Formula	Space group	System	Method	Result	experiment
orthorhombic TiPtSi2	Pmmm	-	r2SCAN meta-GGA	formation energy from the elements -0.55 eV per atom	-
rhombohedral Zr2BiAs	R-3m	-	WC	density of states within about 0.2 eV of the Fermi energy 0.469 states/eV per atom; Fermi velocity averaged over the Fermi surface 3.670 10⁵ m/s	-
reidite (ZrSiO4)	I41/a	-0.75% biaxial strain in the (110) plane	r2SCAN meta-GGA	atomic volume 9.8 A^3/atom	unstrained ZrSiO4 (I41/a): volume 9.81 Å³/atom (diffraction)
B2 CoFe	Pm-3m	-	DFT (PBEsol)	mass density 8.581 g cm⁻³; average nearest-neighbour interatomic distance 2.434 angstrom; unit-cell parameter a 2.811 angstrom; shortest interatomic distance involving Co 2.434 angstrom	density 8.23 g/cm³ (wairauite, calculated from X-ray cell), a = 2.85 Å (B2, 298 K)
orthorhombic TiTaRe3	Fmm2	-	MACE-MPA-0 (machine-learned potential)	atomic volume 15.6 A^3/atom	-
PtNi4In	P-6m2	-	DFT (PBEsol)	density of states within about 0.2 eV of the Fermi energy 1.468 states/eV per atom; spin polarisation near the Fermi level -30.61 %; largest local spin magnetic moment μ_spin 0.318 Bohr magnetons	-
triclinic C9H5N	P-1	(001) biaxial strain, ε = -0.75%	r2SCANh	calculated direct gap E_g,dir 3.734 eV	-
orthorhombic Sn3GeSi2	C2221	-	HSE06 hybrid DFT	formation energy from the elements 0.11 eV per atom	-